According to r2SCAN+rVV10, LiYTe₂ (P4̄2₁m) has a volume per atom of 29.8 A^3/atom.

At the r²SCAN level, Nd₂Zn₄Ga₂As₇ (P3̄m1) shows a volume per atom of 22.9 A^3/atom.

At the GGA-PBE level, MnFe₂B₂ (P4/mbm) shows a volume per atom of 8.8 A^3/atom.

At the r²SCAN level, NaTaWS4 (Pmma) shows a volume per atom of 19.4 A^3/atom.

According to r2SCAN+rVV10, LiAg₃S₂ (Pccm) has a volume per atom of 21.3 A^3/atom.

At the r2SCAN+rVV10 level, Cs3RbTe4 (P-6m2) shows a volume per atom of 49.9 A^3/atom.

According to r2SCAN+U, K₂MnO₃ (P1̄) has a volume per atom of 14.5 A^3/atom.

According to r2SCAN+U, KNa3AgF5 (R3m) has a volume per atom of 14.7 A^3/atom.

At the r²SCAN level, Y₄RhSi₃ (C2/m) shows a volume per atom of 22.0 A^3/atom.

According to r2SCAN+D4, praseodymium oxyiodide (P4/nmm) has a volume per atom of 26.4 A^3/atom. Experiment gives it a volume of 25.49 Å³/atom (diffraction).

According to GGA-PBE, KMgBi (P4/nmm) has a volume per atom of 34.5 A^3/atom.

According to r2SCAN+U, FeInGe₂O₇ (C2) has a volume per atom of 12.2 A^3/atom.